First-principles data

Formula & Space group & Case & Method & Remark & Result & experimental value \\
\hline
CoB & Pnma & - & BEEF-vdW, with its ensemble's spread & - & E$_{f}$ -0.34 eV/atom & - \\
BaNd2CuO5 & P4/mbm & - & PBEsol & - & ε$_{s}$ 22.8 & static permittivity 22.1 (ceramic, microwave frequency) \\
tetragonal CsAuCl3 perovskite & I4/mmm & - & r2SCAN-L & - & calculated direct band gap 0.65 eV & - \\
skutterudite LaRu$_{4}$P$_{12}$ & - & - & rev-vdW-DF2 & - & atomic volume 15.6 A^3/atom & - \\
perovskite KMgF3 & Pm-3m & - & PBEsol & - & ε$_{s}$ 7.1 & static permittivity 5.39 (single crystal, infrared reflectivity at room temperature) \\
Sr$_{2}$SnSe$_{5}$ & P2$_{1}$2$_{1}$2 & r2SCAN+rVV10 optimized structure & B3LYP & - & calculated direct band gap 2.15 eV & - \\
cubic Laves phase HfV$_{2}$ & - & - & revTPSS & from a calculation that gave no moduli & single-crystal elastic constant C11 158 GPa; single-crystal elastic constant C12 154 GPa; single-crystal elastic constant C13 154 GPa; single-crystal elastic constant C33 158 GPa; single-crystal elastic constant C44 0.6 GPa; single-crystal elastic constant C66 0.6 GPa & C11 128 GPa (Laves C15, 200 K), C12 102 GPa (Laves C15, 200 K), C44 17 GPa (Laves C15, 200 K) \\
(NH4)6Sb4(SO4)3F12 & P3 & on the r2SCAN+rVV10 structure & r2SCAN & of the electrons alone, at long wavelengths & optical index n 1.60; birefringence 0.00757 & - \\
Magnéli phase V$_{5}$O$_{9}$ & - & - & B3LYP & - & atomic volume 10.4 A^3/atom & volume 10.09 Å³/atom (diffraction) \\
NbS2Cl2 & C2/m & - & PBEsol & - & lattice parameter a 6.206 angstrom; b lattice parameter 11.025 angstrom; c 7.072 angstrom; unit-cell angle β 109.05 degrees & a = 6.278, b = 11.091, c = 6.693 Å (crystal structure determination, on the paper's own axes) \\
1T-NiTe2 & P-3m1 & - & PBEsol & - & spin contribution to the Ni magnetic moment 0.00 Bohr magnetons & - \\
Cr2GaC & P63/mmc & - & AM05 & - & single-crystal elastic constant C33 377 GPa; single-crystal elastic constant C44 149 GPa; single-crystal elastic constant C66 135 GPa & - \\